Within PET-OMat-S (machine-learned potential), SrMg2P2 in I4/mmm is found to have a volume of 22.8 Å³ per atom.
Within MACE-MPA-0 (machine-learned potential), HfCa2OS3 in Immm is found to have a volume of 20.8 Å³ per atom.
Within SCAN0, NaHSe in R-3m is found to have a volume of 18.9 Å³ per atom.
Within r2SCAN, AlIrTiMg in F-43m (+1.6% biaxial strain in the (001) plane) is found to have a volume of 15.2 Å³ per atom.
CuNaC2 in P4/mmm (+1% biaxial strain in the (110) plane) was studied in r²SCAN+D4, where its volume equals 17.1 Å³ per atom.
Within LDA, ZnLi4N2 in R-3m is found to have a volume of 9.8 Å³ per atom.
YGeNO2 in Imma was studied in MACE-MPA-0 (machine-learned potential), where its volume equals 11.1 Å³ per atom.
MgHfAu2 in Fm-3m was studied in r2SCAN, where its volume equals 18.4 Å³ per atom.
Within mBEEF, TiTa2Al2 in P4/mbm is found to have a volume of 16.4 Å³ per atom.
Pd2WTi3 in Cmmm (at 4.5 GPa) was studied in PBEsol, where its volume equals 14.9 Å³ per atom.
Within optB88-vdW, MoWN in P4/nmm is found to have a volume of 12.2 Å³ per atom.
Within HISS, SnPdSb2 in Cmmm is found to have a volume of 24.2 Å³ per atom.
Within PBEsol, RhMn2B2 in Cmmm is found to have a volume of 9.3 Å³ per atom.
Within r2SCAN, half-Heusler PdScSb (+1.5% biaxial strain in the (001) plane) is found to have a volume of 21.6 Å³ per atom.
Al6Zn2Ru in P-62m was studied in PBEsol, where its volume equals 15.2 Å³ per atom.
Within PBEsol, Fe4LaCa3C4 in I4mm (-1% biaxial strain in the (100) plane) is found to have a volume of 15.5 Å³ per atom.
Within SevenNet-l3i5+D3(BJ) (machine-learned potential), SiP in R-3m (at 1.5 GPa) is found to have a volume of 19.5 Å³ per atom. Experiment gives SiP (Cmc21) at ambient pressure a volume of 20.64 Å³/atom (293 K, diffraction).
Within PET-MAD-S 1.6 (machine-learned potential), Pd3In in Immm is found to have a volume of 16.0 Å³ per atom.
V2Ta Laves phase in Fd-3m was studied in PBEsol, where its volume equals 14.6 Å³ per atom. In experiments on V2Ta (Fd-3m), the volume is 15.29 Å³/atom (diffraction).
AlHg2KS4 in I222 (at 0.5 GPa) was studied in mBEEF, where its volume equals 26.9 Å³ per atom.
Within PBEsol, ZnMgSSe in R3m (-0.8% biaxial strain in the (10-10) plane) is found to have a volume of 22.3 Å³ per atom.
RbIrS2 in R-3m was studied in r2SCAN, where its volume equals 21.1 Å³ per atom.
BiTlMgCl6 in P312 (-1.2% biaxial strain in the (11-20) plane) was studied in r2SCAN, where its volume equals 30.8 Å³ per atom.
Si5C2Ge3 in R3m (at 4 GPa) was studied in optB86b-vdW, where its volume equals 16.2 Å³ per atom.
Zr2CSi in P63/mmc was studied in HSE06, where its volume equals 16.0 Å³ per atom.
Within PET-OMat-S (machine-learned potential), LaNi2SbAs in Cmcm is found to have a volume of 19.1 Å³ per atom.
Ga5PAs4 in I-4m2 was studied in GFN1-xTB (tight binding), where its volume equals 23.7 Å³ per atom.
Within PBEsol, A15 Cr3Si (-3% biaxial strain in the (111) plane) is found to have a volume of 10.7 Å³ per atom. As measured, unstrained Cr3Si (Pm-3n) has a volume of 11.81 Å³/atom (diffraction).
Within HSE06, Y2CO in R-3m is found to have a volume of 15.2 Å³ per atom.
Within r2SCAN, fluorite CaF2 is found to have a volume of 13.5 Å³ per atom. Experimentally, it has a volume of 13.59 Å³/atom (298 K, diffraction).
Co2NiSi6 in P-3m1 was studied in mBEEF, where its volume equals 12.4 Å³ per atom.
Within PET-OMAD-S (machine-learned potential), HfSi in Fm-3m is found to have a volume of 18.5 Å³ per atom. When HfSi (Pnma) is measured, the volume is 16.97 Å³/atom (diffraction).